1. CHf₂O₂ (P-1, #2): r2SCAN+rVV10 theoretical band gap Eg 0.00 eV
2. YBiHfO5 (P21/c): r2SCAN+rVV10 theoretical band gap Eg 3.45 eV
3. BaMnN₃Ta (Fddd, #70): r2SCAN theoretical band gap Eg 1.05 eV
4. Cd₃Cs₂Te₄ (Ibam, #72): HSE06 theoretical band gap Eg 2.49 eV; vs experiment: band gap 2.45 eV (single crystal, direct, undoped)
5. cryolite-type DyF₆K₃: HSE06 (remark: 4f levels left out) theoretical band gap Eg 8.71 eV
6. AgBi₃ (Pnma, #62): r2SCAN+rVV10 theoretical band gap Eg 0.00 eV
7. NaSr2Se (P4/nmm): r2SCAN theoretical band gap Eg 0.00 eV
8. Ga₂Ni₅P (Pbam, #55): HSE06 theoretical band gap Eg 0.00 eV
9. Ba₃O₅Zn₂ (Cmce, #64): r2SCAN theoretical band gap Eg 2.16 eV
10. tetragonal BiLaOS₂: vdW-DF3-opt2 theoretical band gap Eg 0.80 eV; vs experiment: band gap 1.1 eV (layered BiS2-type, ceramic, 300 K, ultraviolet photoemission)
11. CaN₂SnZn (Pbcn, #60): r2SCAN theoretical band gap Eg 1.50 eV
12. AgTa₂Te₆Y (P-1, #2), no spin: r2SCAN+rVV10 theoretical band gap Eg 0.00 eV
13. In4As3P (P-43m): HSE06 theoretical band gap Eg 0.66 eV
14. Al₂Cu₂O₅ (R-3m, #166): r2SCAN theoretical band gap Eg 0.00 eV
15. Sr2CuO3 (Immm): r2SCAN+U theoretical band gap Eg 1.74 eV; vs experiment: band gap 1.5 eV (single-chain cuprate)
16. CrInS₅Zn₂ (Pc, #7): r2SCAN+rVV10 theoretical band gap Eg 1.50 eV
17. Ni₂O₆RuSn (P2₁/m, #11): r2SCAN+U+rVV10 theoretical band gap Eg 0.00 eV
18. O₁₈S₆ (P-1, #2): GW (G₀W₀@r2SCAN) theoretical band gap Eg 9.59 eV
19. P₂PtSY₂ (Pmm2, #25), no spin: r2SCAN+rVV10 theoretical band gap Eg 0.00 eV
20. Cu₂HfO₄ (P-1, #2): r2SCAN theoretical band gap Eg 0.51 eV
21. N₅PrWZn₃ (Pna2₁, #33): r2SCAN (remark: 4f levels left out) theoretical band gap Eg 2.05 eV
22. MgB13H11 (C2/m): HSE06 theoretical band gap Eg 5.32 eV
23. CuAlNF (I-42d): HSE06 theoretical band gap Eg 2.37 eV
24. BiLaO₂ (P-1, #2): r2SCAN+rVV10 theoretical band gap Eg 0.11 eV
25. Cd₂Cu₂O₅ (P4₂/m, #84): r2SCAN theoretical band gap Eg 0.00 eV
26. Lu₂O₇Si₂ (C2/m, #12): HSE06 theoretical band gap Eg 6.49 eV; vs experiment: optical gap 7.15 eV (10 K, exciton peak in synchrotron VUV luminescence excitation)
27. HoO₄V (I4₁/a, #88): HSE06 (remark: 4f levels left out) theoretical band gap Eg 4.31 eV; vs experiment: HoO4V (I41/amd): band gap 3.79 eV (optical absorption)
28. hexagonal NiSe (P6₃/mmc, #194): HSE06 theoretical band gap Eg 1.12 eV
29. CMgN₂ (Pnma, #62): r2SCAN+rVV10 theoretical band gap Eg 4.88 eV
30. Al₄As₅In (I-4, #82): r2SCAN+rVV10 theoretical band gap Eg 1.81 eV
31. BaLu₂Se₄ (Pnma, #62): r2SCAN theoretical band gap Eg 1.70 eV
32. Ca3WInAs5 (P-1): r2SCAN theoretical band gap Eg 0.17 eV